{"compound": "Ca2Ge", "space_group": "P-62m, No. 189", "method": "r2SCAN meta-GGA", "total magnetic moment per atom [μB/atom]": 0.00}
{"compound": "Cu2InAlSeS3", "space_group": "P1, No. 1", "method": "r2SCAN meta-GGA", "total magnetic moment per atom [μB/atom]": 0.00}
{"compound": "CsGaSe2-mC64", "space_group": "C2/c", "method": "HSE06 hybrid DFT", "total magnetic moment per atom [μB/atom]": 0.00}
{"compound": "FeNi2", "space_group": "Pmma, No. 51", "expt.": "FeNi2 (alloy, Fm-3m): saturation moment per atom = 1.444 μB (2 K, SQUID)", "method": "r2SCAN meta-GGA", "total magnetic moment per atom [μB/atom]": 1.47}
{"compound": "LiZn3GaO5", "space_group": "Pna2_1, No. 33", "method": "HSE06 hybrid DFT", "total magnetic moment per atom [μB/atom]": 0.00}
{"compound": "Sr3Ir5Te13", "space_group": "C2/m, No. 12", "method": "r2SCAN meta-GGA", "total magnetic moment per atom [μB/atom]": 0.00}
{"compound": "BeAlZr2Te2", "space_group": "Amm2", "method": "r2SCAN+rVV10", "total magnetic moment per atom [μB/atom]": 0.00}
{"compound": "ZrWO4", "space_group": "P2_1/c, No. 14", "method": "SCAN", "total magnetic moment per atom [μB/atom]": 0.00}
{"compound": "La2Ti3O9", "space_group": "Imma, No. 74", "method": "r2SCAN meta-GGA", "total magnetic moment per atom [μB/atom]": 0.00}
{"compound": "Ge6Si6PS26", "space_group": "P1, No. 1", "method": "r2SCANh", "total magnetic moment per atom [μB/atom]": 0.00}
{"compound": "Cu2HfSi2S6", "space_group": "C2, No. 5", "method": "r2SCAN meta-GGA", "total magnetic moment per atom [μB/atom]": 0.00}
{"compound": "TaMoC", "space_group": "P31m, No. 157", "method": "r2SCAN meta-GGA", "total magnetic moment per atom [μB/atom]": 0.00}
{"compound": "BaZn3O4", "space_group": "P2/c, No. 13", "method": "r2SCAN+rVV10", "total magnetic moment per atom [μB/atom]": 0.00}
{"compound": "RhZnAl2", "space_group": "Fm-3m, No. 225", "method": "r2SCAN meta-GGA", "total magnetic moment per atom [μB/atom]": 0.00}
{"compound": "YSbBr3", "space_group": "P-3, No. 147", "method": "r2SCAN+rVV10", "total magnetic moment per atom [μB/atom]": 0.00}
{"compound": "Ca2AsI", "space_group": "R-3m, No. 166", "method": "r2SCAN meta-GGA", "total magnetic moment per atom [μB/atom]": 0.00}
{"compound": "W18O53(O2)", "space_group": "P-1, No. 2", "method": "r2SCAN meta-GGA", "total magnetic moment per atom [μB/atom]": 0.00}
{"compound": "Cs4Li3TaAs4", "space_group": "I-42m, No. 121", "method": "r2SCAN+rVV10", "total magnetic moment per atom [μB/atom]": 0.00}
{"compound": "KLa2AuO4", "space_group": "P-3m1, No. 164", "method": "r2SCAN meta-GGA", "total magnetic moment per atom [μB/atom]": 0.00}
{"compound": "TlCu6Pd25S14", "space_group": "Pm", "method": "r2SCAN meta-GGA", "total magnetic moment per atom [μB/atom]": 0.00}
{"compound": "ScNi3Cu2", "space_group": "R3m, No. 160", "method": "r2SCAN meta-GGA", "total magnetic moment per atom [μB/atom]": 0.00}
{"compound": "PbBi3Ge5O14(AsO4)", "space_group": "P1", "method": "r2SCANh", "total magnetic moment per atom [μB/atom]": 0.00}
{"compound": "Ti31S32", "space_group": "Cm, No. 8", "method": "r2SCAN meta-GGA", "total magnetic moment per atom [μB/atom]": 0.00}
{"compound": "Ba2LaAc2AsS4", "space_group": "I4/mmm", "method": "r2SCAN meta-GGA", "total magnetic moment per atom [μB/atom]": 0.00}